Calculated properties

- NbTaHf$_{4}$C$_{6}$ (space group C2/m, no. 12): DFT-PBEsol lowest zone-center optical phonon frequency (negative if imaginary) 112.5 cm⁻¹
- In2Ga2STeSe2 (space group Pm): PET-MAD-S 1.6+D3(BJ) (machine-learned potential) compression modulus 27 GPa
- Ga$_{2}$NSb (space group Cm, no. 8): optB88-vdW computed band gap E$_{g}$ 0.00 eV
- KNaSeO$_{4}$ (space group I$\bar{4}$, no. 82): DFT-PBEsol (remark: without LO-TO splitting) top zone-centre optical mode 849 cm⁻¹
- CdK$_{2}$Br$_{2}$Cl$_{2}$ (space group C2/m, no. 12): DFT-PBEsol average volume per atom 29.8 A^3/atom
- scheelite-type ScVO4 (space group I41/a), -1.5% biaxial strain in the (001) plane: r2SCAN+D3(BJ) average volume per atom 10.1 A^3/atom [expt.: unstrained ScVO4 (I41/amd): volume 11.79 Å³/atom (296 K, diffraction)]
- Cs$_{2}$SeI$_{4}$ (space group I4/mmm, no. 139), (001) plane strained biaxially by +1.5%: DFT-PBEsol computed E$_{g}$ (direct) 1.601 eV
- AuNaK$_{2}$F$_{6}$ (space group Fm$\bar{3}$m, no. 225): DFT-r2SCAN (remark: doubtful: a missing or small moment may come from starting with too little spin, or none) heat of formation -2.21 eV atom⁻¹
- rhodium (space group R$\bar{3}$m, no. 166): DFT (LDA) mean density of states in a window of roughly ±0.2 eV centred on E$_{F}$ 1.425 states/eV per atom, mean Fermi speed 4.237 10⁵ m/s
- MgB2C2 (space group Pnnm), +3.6% shear strain between [010] and [001]: DFT-HSE06 computed band gap E$_{g}$ 2.26 eV
- InCuLa (space group P6$_{3}$/mmc, no. 194): DFT-r2SCAN (remark: doubtful: it relaxed to a cell whose proportions differ from the given one's by over 8%) elastic constant C$_{33}$ 54.19 GPa, elastic constant C$_{44}$ 24.23 GPa, isotropically averaged Drude plasma energy 3.937 eV, ab-plane unscreened plasma frequency 3.440 eV, Drude plasma frequency for light polarized along c 4.777 eV, direction-averaged ρλ 13.72 10⁻¹⁶ Ω m²
- InZr$_{2}$C (space group R3m, no. 160): r2SCAN+SOC mean density of states in a window of roughly ±0.2 eV centred on E$_{F}$ 0.255 states/eV per atom, mean Fermi speed 5.912 10⁵ m/s
- Sn$_{8}$Mg (space group I4/mmm, no. 139): DFT (LDA) heat of formation 0.09 eV atom⁻¹
- NbLaSr$_{2}$O$_{6}$ (space group Fm$\bar{3}$m, no. 225): RS-DDH computed E$_{g}$ (direct) 5.182 eV
- SrHOI (space group P6$_{3}$mc, no. 186), P = 3 GPa: DFT-PBEsol lowest zone-center optical phonon frequency (negative if imaginary) 31.99 cm⁻¹, average ε$_{∞}$ 3.788, directionally averaged long-wavelength refractive index 1.946, birefringence Δn (n$_{e}$ − n$_{o}$) -0.025
- NbO-type tungsten mononitride, (001) plane strained biaxially by -2%: MACE-MPA-0 (machine-learned potential) average volume per atom 11.5 A^3/atom [expt.: unstrained WN (P-6m2): volume 10.23 Å³/atom (diffraction)]
- SnTiBa$_{2}$S$_{6}$ (space group Fm$\bar{3}$m, no. 225): DFT (LDA) heat of formation -1.43 eV atom⁻¹
- palladium diselenide (space group P2$_{1}$/c, no. 14): vdW-DF3-opt2 average volume per atom 21.7 A^3/atom [expt.: PdSe2 (Pbca): volume 21.20 Å³/atom (diffraction)]
- monoclinic yttrium oxide, strained +3.38% in shear between [100] and [010]: DD-RSH-CAM computed E$_{g}$ (direct) 7.235 eV [expt.: unstrained Y2O3 (Ia-3): band gap 5.6 eV (approximate)]
- HgCd3S3Te (space group R3m): TASK computed band gap E$_{g}$ 0.61 eV
- W$_{2}$TaZrSi$_{2}$ (space group Fmm2, no. 42): DFT-r2SCAN mean density of states in a window of roughly ±0.2 eV centred on E$_{F}$ 0.709 states/eV per atom
- paratellurite (tellurium dioxide), (110) plane strained biaxially by -2%: DFT-r2SCAN lowest zone-center optical phonon frequency (negative if imaginary) 60.87 cm⁻¹, average ε$_{∞}$ 5.210, directionally averaged long-wavelength refractive index 2.283 [expt.: unstrained TeO2 (P41212): refractive index 2.27 (at 633 nm); unstrained TeO2 (alpha, tetragonal paratellurite, P41212): electronic permittivity 5.38 (single crystal, along c, 300 K, FT-IR reflectance)]
- Rb2Na3LiH6 (space group C2): DD-RSH-CAM+SOC computed band gap E$_{g}$ 5.49 eV
- Zn$_{4}$HgS$_{2}$Te$_{3}$ (space group R3m, no. 160): optB86b-vdW computed band gap E$_{g}$ 0.00 eV